First-principles data

When LiNbO2 [P63/mmc] is calculated with r2SCAN+rVV10 with independent particles and HSE06's gap, at long wavelengths, the Δn(ω→0) in the IPA is 0.949 and the n(0) (IPA) is 2.79.
When triclinic LaMgZnNbN4 [P1] is calculated with r2SCAN with independent particles and HSE06's gap, at long wavelengths, the Δn(ω→0) in the IPA is 0.031 and the n(0) (IPA) is 2.51.
We ran r2SCAN+U with independent particles and r2SCAN+U's gap, at long wavelengths on monoclinic titanium(III) oxide (Ti2O3) [Cc] and found that its Δn(ω→0) in the IPA is 0.207 and its n(0) (IPA) is 2.65.
When orthorhombic K3Cu3SeS2 [Cmcm] is calculated with r2SCAN+rVV10 with independent particles and HSE06's gap, at long wavelengths, the Δn(ω→0) in the IPA is 0.428 and the n(0) (IPA) is 2.31.
We ran an independent-particle absorption spectrum (r2SCAN, shifted to HSE06's gap) on CdSc2O4 [Pnma] and found that its Δn(ω→0) in the IPA is 0.106, its spread of the absorption onset energy E_onset between polarisations is 0.33 eV, its n(0) (IPA) is 2.07, its electronic contribution to the relative permittivity at the independent-particle level is 4.30, its refractive-index anisotropy Δn at 589 nm (when below the direct energy gap) is 0.113 and its index of refraction at λ = 589 nm (if hν is below the direct bandgap) is 2.12.
When triclinic Be4Si11H21 [P-1] is calculated with r2SCAN with independent particles and HSE06's gap, at long wavelengths, the Δn(ω→0) in the IPA is 0.415 and the n(0) (IPA) is 1.97.
When rhombohedral Hf3O3N2 [R-3m] is calculated with r2SCAN with independent particles and G0W0's gap, at long wavelengths, the Δn(ω→0) in the IPA is 0.073 and the n(0) (IPA) is 2.41.
When monoclinic Tl2BeSiS4 [C2] is calculated with r2SCAN with independent particles and HSE06's gap, at long wavelengths, the Δn(ω→0) in the IPA is 0.077 and the n(0) (IPA) is 2.38.
When hexagonal tungsten diselenide (WSe2) [P63/mmc] is calculated with r2SCAN with independent particles and HSE06's gap, at long wavelengths, the Δn(ω→0) in the IPA is 0.512 and the n(0) (IPA) is 3.54. Measurements on it find a size of the birefringence of 1.34 (layered, uniaxial, at 1550 nm, optically negative, spectroscopic ellipsometry) and a refractive index of 4.5.
When tetragonal Tl4CdNb2O8 [P-4] is calculated with r2SCAN with independent particles and HSE06's gap, at long wavelengths, the Δn(ω→0) in the IPA is 0.109 and the n(0) (IPA) is 1.94.
When monoclinic CsGaSnS4 [P2/c] is calculated with r2SCAN+rVV10 with independent particles and HSE06's gap, at long wavelengths, the Δn(ω→0) in the IPA is 0.012 and the n(0) (IPA) is 2.08.
When triclinic TiMo6S8 [P1] is calculated with an independent-particle absorption spectrum (r2SCAN, shifted to HSE06's gap), the Δn(ω→0) in the IPA is 0.382, the spread of the absorption onset energy E_onset between polarisations is 0.03 eV, the n(0) (IPA) is 4.61, the electronic contribution to the relative permittivity at the independent-particle level is 21.21, the photovoltaic efficiency limit for an absorber thickness of 100 nm is 23.3 % and the calculated blueshift of the optical absorption onset from the electronic band gap is 0.10 eV.
When luzonite-type InGa3As4 is calculated with r2SCAN+rVV10 with independent particles and G0W0's gap, at long wavelengths, the Δn(ω→0) in the IPA is 0.000 and the n(0) (IPA) is 3.31.
We ran r2SCAN+U with independent particles and r2SCAN+U's gap, at long wavelengths on post-perovskite ferric oxide [Cmcm] and found that its Δn(ω→0) in the IPA is 0.262 and its n(0) (IPA) is 2.75. In experiments on Fe2O3 (hematite, R-3c), the size of the birefringence is 0.28 (at 589 nm, approximate) and the refractive index is 3.22 (at 589 nm).
We ran r2SCAN with independent particles and HSE06's gap, at long wavelengths on rhombohedral MgHgO2 [R-3m] and found that its Δn(ω→0) in the IPA is 0.366 and its n(0) (IPA) is 2.22.
When orthorhombic LuCuO3 [Pnma] is calculated with r2SCAN+U with independent particles and r2SCAN+U's gap, at long wavelengths, the Δn(ω→0) in the IPA is 0.191 and the n(0) (IPA) is 3.33.
When GaAsHCl [P3m1] is calculated with r2SCAN with independent particles and HSE06's gap, at long wavelengths, the Δn(ω→0) in the IPA is 0.383 and the n(0) (IPA) is 2.30.